{"compound": "YAgAl", "space_group": "P-62m", "method": "r²SCAN", "volume [Å^3/atom]": 21.3}
{"compound": "SnGeSi2O8", "space_group": "C2/m", "method": "PET-OMAD-S (machine-learned potential)", "K0 [GPa]": 247}
{"compound": "YHfTaO6", "space_group": "P4_2nm", "method": "r2SCAN+D3(BJ)-ATM", "ΔEf [eV per atom]": -3.59}
{"compound": "MgHgIn2F10", "space_group": "P-1", "method": "r²SCAN", "lowest Γ-point phonon frequency excluding acoustic modes (imaginary reported as negative) [cm^-1]": -57.45, "average high-frequency dielectric constant": 2.368, "directionally averaged long-wavelength refractive index": 1.539}
{"compound": "L10 NbIr", "method": "N12", "volume [Å^3/atom]": 15.6, "measured": "volume 15.65 Å³/atom (diffraction)"}
{"compound": "SnSi2", "space_group": "I-4m2", "method": "r²SCAN", "C33 [GPa]": 122.6, "C44 [GPa]": 58.87, "isotropic Poisson ratio (VRH)": 0.227, "Vickers hardness (empirical model) [GPa]": 7.359, "longitudinal wave velocity of the polycrystalline aggregate [km s⁻¹]": 5.922, "S-wave velocity of the polycrystalline material [km s⁻¹]": 3.520}
{"compound": "RbAlSiO4", "space_group": "I-4", "system": "in the KAlSiO4 lattice", "method": "r²SCAN", "calculated Eg [eV]": 5.46}
{"compound": "PbRuF6", "space_group": "R-3", "method": "BEEF-vdW", "magnetization M [μB/atom]": 0.25}
{"compound": "Ge3P4", "space_group": "P-43m", "method": "PBEsol", "volume [Å^3/atom]": 19.7}
{"compound": "scheelite-type ScVO4", "space_group": "I41/a", "system": "+1.5% biaxial strain in the (001) plane, other dimensions held", "method": "G0W0+BSE", "binding energy of the lowest Q = 0 exciton [eV]": 0.806, "lowest optically allowed excitonic transition energy [eV]": 3.508, "589 nm refractive index with excitonic contributions included": 2.410}
{"compound": "CsRbLu2O4", "space_group": "P-6m2", "method": "HSE06", "calculated Eg [eV]": 4.26}
{"compound": "YAuO2", "space_group": "R-3m", "method": "LDA", "calculated Eg [eV]": 2.56}
{"compound": "Cd2Zn2S3Se", "space_group": "Cmm2", "system": "under uniaxial strain of +2.4% in the [010] direction", "method": "PBEsol", "volume [Å^3/atom]": 22.8}
{"compound": "B20 PtAl", "space_group": "P2_13", "method": "r²SCAN", "lattice parameter a [Å]": 4.879, "crystal density [g/cm³]": 12.70, "⟨dNN⟩ [Å]": 2.603, "smallest separation between any platinum atom and another atom [Å]": 2.603, "measured": "a = 4.85 Å (cubic), density 12.8 g/cm³ (X-ray)"}
{"compound": "YPd2Al3", "space_group": "P6/mmm", "method": "PBEsol+SOC", "electronic DOS in a window of about ±0.2 eV centered on the Fermi energy [states/eV per atom]": 0.427}
{"compound": "Co3Ga2Ge", "space_group": "Cmmm", "system": "[100]–[001] shear strain: +1.2%", "method": "HSE06", "calculated Eg [eV]": 0.00}